{"compound": "Zr3Ti3GaSb2", "space_group": "P-62m", "method": "PBEsol", "average volume per atom [Å³ per atom]": 19}
{"compound": "Ag3PTe2S2", "space_group": "Pc", "method": "r2SCAN", "average volume per atom [Å³ per atom]": 26}
{"compound": "Cd3ZnTeSe3", "space_group": "Cm", "method": "Stillinger-Weber (force field)", "average volume per atom [Å³ per atom]": 28}
{"compound": "MgAg2SiS4", "space_group": "I-42m", "method": "MACE-MPA-0+D3(BJ) (machine-learned potential)", "average volume per atom [Å³ per atom]": 21}
{"compound": "Cd2SnS4", "space_group": "I-4", "method": "r2SCAN", "average volume per atom [Å³ per atom]": 26}
{"compound": "PdPt2Zn2O8", "space_group": "C2", "method": "PBEsol", "average volume per atom [Å³ per atom]": 11}
{"compound": "indium (In)", "space_group": "P4132", "experimental value": "In (I4/mmm): volume = 26.14 Å³/atom (diffraction)", "method": "r2SCAN", "average volume per atom [Å³ per atom]": 27}
{"compound": "iridium(III) sulfide (Ir2S3)", "space_group": "Pbcn", "method": "r2SCAN", "average volume per atom [Å³ per atom]": 16}
{"compound": "Ga6Al2PNAs6", "space_group": "Amm2", "method": "PBEsol", "average volume per atom [Å³ per atom]": 21}
{"compound": "AgCuZn2", "space_group": "I-4m2", "method": "PBEsol", "average volume per atom [Å³ per atom]": 14}
{"compound": "Er2Zr2O7", "space_group": "C2/m", "method": "PBEsol", "average volume per atom [Å³ per atom]": 16}
{"compound": "Ca2NH", "space_group": "Fd-3m", "experimental value": "volume = 16.28 Å³/atom (293 K, diffraction)", "method": "HSE06", "average volume per atom [Å³ per atom]": 16}
{"compound": "Sn3AsTe2", "space_group": "C2/m", "method": "PBEsol", "average volume per atom [Å³ per atom]": 28}
{"compound": "Na2In2AsP", "space_group": "P-1", "method": "r2SCAN", "average volume per atom [Å³ per atom]": 26}
{"compound": "Hg3TeSe2", "space_group": "Cmc21", "method": "HSE06", "average volume per atom [Å³ per atom]": 31}
{"compound": "FeAuSb4", "space_group": "P21/c", "method": "r2SCAN", "average volume per atom [Å³ per atom]": 23}
{"compound": "LaAuZnAs2", "space_group": "P3m1", "method": "PBEsol", "average volume per atom [Å³ per atom]": 22}
{"compound": "HgZn4Te5", "space_group": "I-4m2", "method": "PBEsol", "average volume per atom [Å³ per atom]": 29}
{"compound": "Zr4C3", "space_group": "Cmmm", "method": "PBEsol", "average volume per atom [Å³ per atom]": 15}
{"compound": "NbV3Rh4In2", "space_group": "Amm2", "method": "HSE06", "average volume per atom [Å³ per atom]": 15}
{"compound": "LaYBiTe", "space_group": "R3m", "method": "r2SCAN", "average volume per atom [Å³ per atom]": 33}
{"compound": "AgSn4", "space_group": "P4/nbm", "method": "PET-MAD-S 1.6 (machine-learned potential)", "average volume per atom [Å³ per atom]": 26}
{"compound": "Ti5Ir6Zn", "space_group": "Immm", "method": "r2SCAN", "average volume per atom [Å³ per atom]": 15}
{"compound": "AgCo4MnTe5Se3", "space_group": "Cm", "method": "PBEsol", "average volume per atom [Å³ per atom]": 21}